DFT results

CdLa5S8 (#82) / r²SCAN / volume 24 Å³/atom
SrPbO3 (Imma) / r²SCAN / volume 15 Å³/atom; vs expt.: SrPbO3 (Pnma): volume 14.54 Å³/atom (diffraction)